First-principles data

## Mo5W3N8 in Cm, ε_biax = +3% in the (001) plane
PET-OMat-S (machine-learned potential) results
energy relative to the unstrained cell: 26.67 meV/atom
mean in-plane stress, positive in tension: 13.57 GPa

## cristobalite-type BPO4 in I-4, ε_biax = +2.25% in the (001) plane
r2SCAN+D3(BJ) results
energy relative to the unstrained cell: 1.727 meV/atom
mean in-plane stress, positive in tension: 1.997 GPa

## InTl2SbS4 in P-42m
PBE0 results
theoretical band gap: 2.36 eV

## CsCl-type AlRu
BLYP results
volume: 14.2 Å³/atom
measured: volume = 13.39 Å³/atom (diffraction)

## Ge7Si in Pmn21
r2SCANh results
theoretical smallest direct gap: 0.715 eV

## SnZrBa2O6 in P4/mmm, ε_biax = -1.2% in the (001) plane
MACE-MPA-0 (machine-learned potential) results
energy relative to the unstrained cell: 4.070 meV/atom
mean in-plane stress, positive in tension: -3.706 GPa

## InAlPBi in R3m
r2SCAN meta-GGA results
remark: doubtful
density of states within about 0.2 eV of the Fermi level: 0.013 states/eV per atom

## Zr2MoRh3 in R-3m, -3% biaxial strain in the (0001) plane
DFT (PBE) results
strain normal to the (0001) plane: 2.538 %

## PbCaTe2 in P4/mmm
DFT (PBE) results
remark: doubtful
hole mass (harmonic mean over directions): 0.144 m_e

## GaIn3S4 in Cmmm, lattice parameters set to In3GaSe4 values
WC results
density of states within about 0.2 eV of the Fermi level: 0.314 states/eV per atom

## Pt2WTaTe8 in P2/m
PET-MAD-S 1.6 (machine-learned potential) results
shear modulus (Hill average): 12.78 GPa
Young's modulus (Hill average): 34.57 GPa
Poisson's ratio (Hill average): 0.352
longitudinal speed of sound in a polycrystal: 2.502 km/s
transverse speed of sound in a polycrystal: 1.195 km/s
elastic Debye temperature: 132.6 K

## Pd2Ge in P63/mmc, on the lattice of Pd2Si
DFT-LDA results
density of states within about 0.2 eV of the Fermi level: 0.471 states/eV per atom